Simulation summary

When Sn2SbTeSe3 (space group C2, monoclinic) is calculated with PBEsol, the formation energy is -0.26 eV per atom. When hexagonal gallium monotelluride (at 2 GPa) is calculated with LDA, the volume is 27.7 Å³ per atom. Measurements on GaTe (C2/m) at ambient pressure find a volume of 29.94 Å³/atom (diffraction).